Calculated properties

1. TaWS₄, sheet, isotropic in-plane strain of +3.6%: PBE (remark: without LO-TO splitting) highest phonon wavenumber at q = 0 (without LO–TO splitting) 382 1/cm
2. rhombohedral Li₂HfMoO₆ (R3, no. 146): PBEsol cell length a 5.147 Å, lattice parameter c 13.77 Å, density 6.062 g/cc, ⟨dNN⟩ 1.941 Å
3. orthorhombic ordered Sn₀.₅Ge₀.₅O₂ (Cmmm, no. 65), +1.6% strain applied along the [100] axis: PBE distance from tin to the furthest atom in its first coordination sphere 2.116 Å, mean strain normal to the load axis -0.242 %
4. monoclinic ordered Hf₀.₅Zr₀.₅O₂ (Pc, no. 7): PW91 atomic volume 11.5 A^3/atom
5. tetragonal VHfCN (P4/mmm, no. 123): SevenNet-l3i5 (machine-learned potential) elastic stiffness coefficient c44 115.6 GPa, ν (Hill average) 0.281, longitudinal sound velocity vl (polycrystalline) 7.210 km/s, polycrystalline shear wave velocity 3.982 km/s, Debye temperature from elastic constants 596.6 K
6. orthorhombic Mn₂PtNi₅ (Pmmm, no. 47), +1% strain applied along the [100] axis: PBEsol density of states N(E) averaged over approximately EF ± 0.2 eV 1.059 states/eV per atom, spin polarization near EF 12.67 %, maximum local spin moment 3.118 μ_B, strain energy 0.556 meV atom⁻¹, uniaxial stress (tension positive) 1.793 GPa
7. tetragonal SnSi₂Ge₃ (I4̄m2, no. 119), under biaxial strain of -1.5% in the (001) plane: PBEsol ε⊥ (normal to the (001) plane) 1.201 %
8. ordered WSe₁.₅Te₀.₅, sheet, isotropic in-plane strain of +0.8%: MACE-MPA-0 (machine-learned potential) strain energy 1.856 meV atom⁻¹, average in-plane stress σ2D (+ tensile, − compressive) 1.107 N/m
9. monoclinic MnVO₂S₂ (Pm, no. 6), pressurized to 12 GPa: r2SCAN density of states N(E) averaged over approximately EF ± 0.2 eV 0.329 states/eV per atom, spin polarization near EF 32.18 %, maximum local spin moment 2.928 μ_B
10. trigonal CuI (P3m1, no. 156), under biaxial strain of -2% in the (0001) plane: PBE+D3 electron effective mass m* 0.23 m_e [expt.: unstrained CuI (F-43m): electron mass = 0.33 m_e (weighted average over directions)]
11. tetragonal CaMnSi (P4/nmm, no. 129), +1.5% strain applied along the [001] axis: PBE net magnetization 0.66 μB per atom
12. tetragonal Ga₂AlP₃ (I4̄m2, no. 119), with the lattice vectors of Ga₂AlAs₃: PBEsol Debye temperature from elastic constants 436.0 K
13. trigonal ordered K₀.₅Li₀.₅NbSe₂ (P3̄m1, no. 164), +3% strain along [112̄0], no Poisson relaxation: PBEsol calculated min. direct gap 1.194 eV
14. orthorhombic Te₂V₂O₉ (Fdd2, no. 43): r2SCAN (remark: doubtful) directionally averaged hole effective mass (harmonic mean) 2.715 m_e
15. tetragonal ZnPb₃O₄ (I4mm, no. 107): MACE-MPA-0+D3(BJ) (machine-learned potential) elastic stiffness coefficient c11 141.7 GPa, elastic stiffness coefficient c12 18.38 GPa, elastic stiffness coefficient c13 24.80 GPa, elastic stiffness coefficient c33 30.29 GPa, elastic stiffness coefficient c44 14.61 GPa
16. Al2GaNP2 (P3m1), at 4.5 GPa: r2SCAN0 calculated min. direct gap 1.203 eV
17. SiGe (P-6m2): PET-OMAD-S (machine-learned potential) enthalpy of formation 0.01 eV per atom
18. TiC (P63/mmc), at 10 GPa: PET-MAD-S 1.6 (machine-learned potential) atomic volume 9.7 A^3/atom [expt.: TiC (Fm-3m) at ambient pressure: volume = 10.13 Å³/atom (diffraction)]
19. trigonal ordered W₀.₂₅Mo₀.₇₅S₁.₇₅Se₀.₂₅ (P3m1, no. 156), +2% (0001) biaxial strain, out-of-plane dimension fixed: GFN1-xTB (tight binding) (remark: doubtful: it relaxed to a cell whose proportions differ from the given one's by over 8%) calculated Eg 0.00 eV
20. Hg3S2Se (C2): PBE+D3(BJ) (remark: without LO-TO splitting) highest phonon wavenumber at q = 0 (without LO–TO splitting) 323 1/cm
21. rhombohedral Mg₂GeHgO₄ (R3m, no. 160): PBE atomic volume 14.3 A^3/atom
22. Zr3Co8Al (R3m): PBE cell length a 4.833 Å, lattice parameter c 23.73 Å, density 8.014 g/cc, ⟨dNN⟩ 2.522 Å, minimum distance from Co to its nearest neighbors 2.387 Å, distance from cobalt to the furthest atom in its first coordination sphere 2.880 Å
23. rhombohedral CaSnO₃ (R3m, no. 160): r2SCAN enthalpy of formation -2.41 eV per atom
24. monoclinic SnWO₅ (Pm, no. 6), -1.2% strain applied along the [100] axis: PBEsol atomic volume 13.5 A^3/atom